Calculated properties

| Formula | Symmetry | System | experiment | Functional | Remark | Result |
|---|---|---|---|---|---|---|
| TiMnV₄Mo₂ | Pmmn | -0.8% biaxial strain in the (001) plane | - | SevenNet-l3i5 (machine-learned potential) | - | volume 13.9 Å³/atom |
| Be₂SnPbSb₄ | I-4 | - | - | r²SCAN | - | volume 28.8 Å³/atom |
| V₇Sn | I4/mmm | - | - | HSE | - | elastic constant C33 302.0 GPa; elastic constant C44 15.65 GPa; Poisson's ratio (Hill average) 0.400; longitudinal speed of sound in a polycrystal 5.982 km/s; transverse speed of sound in a polycrystal 2.443 km/s; elastic Debye temperature 341.6 K |
| TaW₇ | P4/mmm | +2% biaxial strain in the (100) plane | - | LAK | - | calculated band gap 0.00 eV |
| CaTiGe₂O₇ | C2 | +1% biaxial strain in the (001) plane | - | r²SCAN | - | volume 12.6 Å³/atom |
| In₂AgP | Cmcm | - | - | PET-OMAD-S (machine-learned potential) | doubtful: it relaxed to a cell whose proportions differ from the given one's by over 8% | energy of formation 0.10 eV/atom |
| HfGeSi₂O₈ | P3 | +0.8% biaxial strain in the (0001) plane | - | GGA-PBEsol | doubtful | hole mass (harmonic mean over directions) 2.367 m_e |
| Ir2InB | Cmcm | -1% uniaxial strain along [010] | - | r²SCAN | - | longest distance from In to its first shell of neighbours 2.936 Å; mean transverse strain 0.303 % |
| K₂PdMg₂Cl₈ | C2/m | - | - | r2SCANh | - | calculated band gap 3.10 eV |
| r-TiAl₂ | - | at 5 GPa | TiAl2 (Cmmm) at ambient pressure: volume 16.09 Å³/atom (diffraction) | MACE-MPA-0 (machine-learned potential) | - | volume 15.2 Å³/atom |
| L12 TiPt₃ | - | -3% uniaxial strain along [110] | - | r²SCAN | - | density 17.62 g/cm³; mean distance to the nearest neighbour 2.692 Å; shortest distance from Pt to its first shell of neighbours 2.692 Å; longest distance from Pt to its first shell of neighbours 2.784 Å; mean transverse strain 0.871 % |
| HfOs₄Zn₂Ge | P4/mmm | - | - | GGA-PBEsol | without LO-TO splitting | top optical phonon 259 cm-1 |
| Sc₅In₄Ge | P4/mmm | +3% biaxial strain in the (110) plane | - | r²SCAN | - | strain normal to the (110) plane -2.540 % |
| Y₃Sc₃Al₂N₈ | R3m | -1.5% uniaxial strain along [1-100] | - | PET-OMAD-S (machine-learned potential) | - | energy relative to the unstrained cell 2.424 meV/atom; uniaxial stress, positive in tension -4.525 GPa |
| C₅H₆N₂O₄ | P-1 | +2% biaxial strain in the (010) plane | - | r2SCAN+D3(BJ) | - | energy relative to the unstrained cell 0.379 meV/atom; mean in-plane stress, positive in tension 0.364 GPa |
| RbPH | P1 | - | - | RS-DDH | - | calculated smallest direct gap 3.881 eV |
| In₃AlP₃As | P3m1 | -2.25% biaxial strain in the (0001) plane, other dimensions held | - | r²SCAN | - | mean electron mass 0.11 m_e |
| Cr₈Ru | I4/mmm | -3% biaxial strain in the (001) plane | - | r²SCAN | - | strain normal to the (001) plane 2.087 % |
| CH₆BF₄N₃ | R3m | at 6 GPa | CH6BF4N3 (R3m) at ambient pressure: optical gap 6.42 eV (UV transmission cut-off edge) | rVV10 | - | calculated band gap 5.38 eV |
| Ga₅N₂P₂As | Imm2 | - | - | r²SCAN | - | lattice constant a 3.652 Å; lattice constant b 3.652 Å; lattice constant c 24.97 Å; density 5.120 g/cm³; mean distance to the nearest neighbour 2.187 Å; shortest distance from P to its first shell of neighbours 2.309 Å |
| Zn₄Pb₃SiAs₈ | C2 | - | - | PET-OMAD-S (machine-learned potential) | - | lowest optical phonon at the zone centre (negative if imaginary) 30.54 cm⁻¹ |
| BaMgPH | P4/nmm | - | - | r²SCAN | - | elastic constant C13 27.53 GPa; elastic constant C33 53.54 GPa; elastic constant C44 28.84 GPa; Poisson's ratio (Hill average) 0.222; longitudinal speed of sound in a polycrystal 4.728 km/s; transverse speed of sound in a polycrystal 2.826 km/s |
| Cd₂Zn₃SSe₄ | R3m | - | - | Stillinger-Weber (force field) | - | bulk modulus 64 GPa |
| strontium metaniobate (SrNb₂O₆) | P-31m | -1.6% biaxial strain in the (0001) plane | unstrained SrNb2O6 (monoclinic, P21/c): density 5.11 g/cm³ (298 K) | HSE | - | lattice constant a 5.207 Å; lattice constant c 5.424 Å; density 4.817 g/cm³; mean distance to the nearest neighbour 2.031 Å; shortest distance from Nb to its first shell of neighbours 1.966 Å; longest distance from Nb to its first shell of neighbours 1.966 Å |